Computed values

* thortveitite (Sc2Si2O7) (space group C2/m, No. 12), substitutional Pb on the Sc site, 16.7% Pb substitution: HSE06 calculated largest spacing between adjacent energy levels near the Fermi level 3.711 eV, calculated energy of the lowest unoccupied state relative to the highest occupied state 1.222 eV, total spin moment m_s of the cell 1 Bohr magnetons, largest single-site spin moment (m_max) 0.309 Bohr magnetons
* trigonal Ga3In5P4As4 (space group P3m1, No. 156), substitutional Al on the In site (site 3 of 5), 1 in every 15 substituted: HSE12s calculated largest spacing between adjacent energy levels near the Fermi level 1.004 eV, calculated energy of the lowest unoccupied state relative to the highest occupied state 1.004 eV
* antiferroelectric NaCN (space group Pmmn, No. 59): HSE06 calculated largest spacing between adjacent energy levels near the Fermi level 6.877 eV, calculated energy of the lowest unoccupied state relative to the highest occupied state 6.877 eV
* trigonal GeBi4Te7 (space group P-3m1, No. 164), substitutional Nb on the Bi site (site 2 of 2), 1 in every 12 substituted: HISS calculated largest spacing between adjacent energy levels near the Fermi level 0.407 eV, calculated energy of the lowest unoccupied state relative to the highest occupied state 0.000 eV, total spin moment m_s of the cell 2 Bohr magnetons, largest single-site spin moment (m_max) 1.795 Bohr magnetons [measured: undoped GeBi4Te7 (P-3m1): band gap 0.21 eV (powder, temperature dependence of resistivity in the intrinsic region)]
* K2SrSnBr6 (space group R3): HSE06 calculated largest spacing between adjacent energy levels near the Fermi level 4.168 eV, calculated energy of the lowest unoccupied state relative to the highest occupied state 4.168 eV
* trigonal CuBaO6I (space group P312, No. 149), substitutional S on the O site, 16.7% S substitution: TASK calculated largest spacing between adjacent energy levels near the Fermi level 2.831 eV, calculated energy of the lowest unoccupied state relative to the highest occupied state 0.712 eV
* chalcopyrite CdGeP2, substitutional Ta on the Ge site, 1 in every 8 substituted: HISS calculated largest spacing between adjacent energy levels near the Fermi level 1.085 eV, calculated energy of the lowest unoccupied state relative to the highest occupied state 1.085 eV, total spin moment m_s of the cell 1 Bohr magnetons, largest single-site spin moment (m_max) 0.519 Bohr magnetons [measured: undoped CdGeP2 (chalcopyrite, I-42d): band gap 1.8 eV (298 K)]
* monoclinic HfGeO4 (space group C2/c, No. 15), substitutional Pb on the Hf site, 1 in every 4 substituted: mBEEF calculated largest spacing between adjacent energy levels near the Fermi level 2.121 eV, calculated energy of the lowest unoccupied state relative to the highest occupied state 2.121 eV
* rhombohedral Y4Sc3InN8 (yttrium scandium indium nitride) (space group R3m, No. 160), neutral vacancy on the N sublattice (site 5 of 8), supercell size: 48 atoms: HSE06 calculated largest spacing between adjacent energy levels near the Fermi level 0.992 eV, calculated energy of the lowest unoccupied state relative to the highest occupied state 0.000 eV
* MgPbSSe (space group P-6m2), neutral Se-on-Pb antisite, 32-atom cell: r²SCAN0 calculated largest spacing between adjacent energy levels near the Fermi level 1.932 eV, calculated energy of the lowest unoccupied state relative to the highest occupied state 1.932 eV
* tetragonal Cu2ZnI4 (copper zinc iodide) (space group I-42m, No. 121), neutral vacancy on the I sublattice, supercell size: 35 atoms: HISS calculated largest spacing between adjacent energy levels near the Fermi level 1.596 eV, calculated energy of the lowest unoccupied state relative to the highest occupied state 1.596 eV, total spin moment m_s of the cell 1 Bohr magnetons, largest single-site spin moment (m_max) 0.371 Bohr magnetons [measured: Cu2ZnI4 (I-42m): band gap 3.1 eV (film, optical absorption)]
* Cs2NbSBr5 (space group I4mm): HSE06 calculated largest spacing between adjacent energy levels near the Fermi level 2.407 eV, calculated energy of the lowest unoccupied state relative to the highest occupied state 2.407 eV
* tetradymite Bi2Te2S: HISS calculated largest spacing between adjacent energy levels near the Fermi level 0.785 eV, calculated energy of the lowest unoccupied state relative to the highest occupied state 0.785 eV [measured: band gap 0.22 eV (polycrystal, from the Seebeck coefficient against temperature)]
* demicheleite-(Cl) (BiSCl) (space group Pnma): optB88-vdW calculated largest spacing between adjacent energy levels near the Fermi level 1.778 eV, calculated energy of the lowest unoccupied state relative to the highest occupied state 1.778 eV [measured: band gap 1.89 eV (SbSI type)]
* monoclinic Ga6Te3Se2S (space group Cm, No. 8): BEEF-vdW calculated largest spacing between adjacent energy levels near the Fermi level 0.721 eV, calculated energy of the lowest unoccupied state relative to the highest occupied state 0.721 eV
* Cd2Zn2S3Te (space group P3m1), Se substituting for Te (next to 1 Cd and 3 Zn), 1 in 6: HSE06 (remark: doubtful) calculated largest spacing between adjacent energy levels near the Fermi level 0.367 eV
* ferroelectric LiNbO3 (space group R3c), Cu substituting for Li, 12.5% Cu: HSE06 calculated largest spacing between adjacent energy levels near the Fermi level 2.985 eV, calculated energy of the lowest unoccupied state relative to the highest occupied state 2.985 eV [measured: undoped LiNbO3 (R3c): band gap 4.0 eV (approximate value)]
* tetragonal Zn25Fe2Se27 (zinc iron selenide) (space group I-4m2, No. 119), intermediate pair configuration: HISS calculated largest spacing between adjacent energy levels near the Fermi level 2.820 eV, calculated energy of the lowest unoccupied state relative to the highest occupied state 2.820 eV, total spin moment m_s of the cell 8 Bohr magnetons, largest single-site spin moment (m_max) 3.586 Bohr magnetons
* monoclinic Ga2Cd3GeO8 (space group Cm, No. 8): HSE06 calculated largest spacing between adjacent energy levels near the Fermi level 2.080 eV, calculated energy of the lowest unoccupied state relative to the highest occupied state 2.080 eV
* orthorhombic CoZnSnO4 (cobalt zinc tin oxide) (space group Imma, No. 74): HSE06 calculated largest spacing between adjacent energy levels near the Fermi level 2.170 eV, calculated energy of the lowest unoccupied state relative to the highest occupied state 2.170 eV, largest single-site spin moment (m_max) 2.686 Bohr magnetons
* monoclinic SnCaP2O8 (space group C2/m, No. 12), substitutional Sb on the Sn site, 1 in every 4 substituted: HSE06 calculated largest spacing between adjacent energy levels near the Fermi level 2.335 eV, calculated energy of the lowest unoccupied state relative to the highest occupied state 1.303 eV, total spin moment m_s of the cell 1 Bohr magnetons, largest single-site spin moment (m_max) 0.238 Bohr magnetons
* trigonal GeBi4Se7 (space group P-3m1, No. 164): HSE06 calculated largest spacing between adjacent energy levels near the Fermi level 0.883 eV, calculated energy of the lowest unoccupied state relative to the highest occupied state 0.883 eV
* rhombohedral SrBi2ZrO6 (strontium bismuth zirconium oxide) (space group R3, No. 146), substitutional Ge on the Bi site (site 2 of 2), 1 in every 8 substituted: PBEsol (remark: doubtful) calculated largest spacing between adjacent energy levels near the Fermi level 2.278 eV
* triclinic InAl9Sb10 (indium aluminum antimonide) (space group P1, No. 1), substitutional Ti on the Al site (site 9 of 9), 1 in every 18 substituted: HSE06 calculated largest spacing between adjacent energy levels near the Fermi level 1.274 eV, calculated energy of the lowest unoccupied state relative to the highest occupied state 1.274 eV, total spin moment m_s of the cell 1 Bohr magnetons, largest single-site spin moment (m_max) 0.973 Bohr magnetons
* orthorhombic perovskite ScYO3, substitutional Hf on the Y site, 1 in every 8 substituted: DSH calculated largest spacing between adjacent energy levels near the Fermi level 5.491 eV, calculated energy of the lowest unoccupied state relative to the highest occupied state 1.946 eV, total spin moment m_s of the cell 1 Bohr magnetons, largest single-site spin moment (m_max) 0.258 Bohr magnetons [measured: ScYO3 (phase not stated): band gap 5.8 eV (film, co-sputtered on Ge)]
* kesterite-type SnZnCu2S4, substitutional Pt on the Cu site (site 2 of 2), 1 in every 8 substituted: HSE06 calculated largest spacing between adjacent energy levels near the Fermi level 0.580 eV, calculated energy of the lowest unoccupied state relative to the highest occupied state 0.000 eV
* orthorhombic ZnRb2Po2 (space group Ibam, No. 72), substitutional Ga on the Zn site, 1 in every 6 substituted: DD-r²SCANH calculated largest spacing between adjacent energy levels near the Fermi level 1.209 eV, calculated energy of the lowest unoccupied state relative to the highest occupied state 0.916 eV, total spin moment m_s of the cell 1 Bohr magnetons, largest single-site spin moment (m_max) 0.178 Bohr magnetons
* chalcopyrite MgSiP2: HSE06 calculated largest spacing between adjacent energy levels near the Fermi level 2.003 eV, calculated energy of the lowest unoccupied state relative to the highest occupied state 2.003 eV [measured: band gap 2.2 eV]
* monoclinic Fr2Tl3I5 (francium thallium iodide) (space group C2/m, No. 12), neutral vacancy on the Tl sublattice (5-fold site), supercell size: 30 atoms: PBEsol calculated largest spacing between adjacent energy levels near the Fermi level 2.717 eV, calculated energy of the lowest unoccupied state relative to the highest occupied state 0.000 eV
* hexagonal CsSnSb (cesium tin antimonide) (space group P6_3mc, No. 186): PBE0 calculated largest spacing between adjacent energy levels near the Fermi level 1.010 eV, calculated energy of the lowest unoccupied state relative to the highest occupied state 1.010 eV
* thortveitite-type Y2Si2O7, substitutional Ru on the Si site, 25% Ru substitution: HSE06 calculated largest spacing between adjacent energy levels near the Fermi level 3.016 eV, calculated energy of the lowest unoccupied state relative to the highest occupied state 3.016 eV
* monoclinic AgLa2P2O (space group C2/m, No. 12), substitutional Hg on the Ag site, 1 in every 6 substituted: HSE06 calculated largest spacing between adjacent energy levels near the Fermi level 0.463 eV, calculated energy of the lowest unoccupied state relative to the highest occupied state 0.000 eV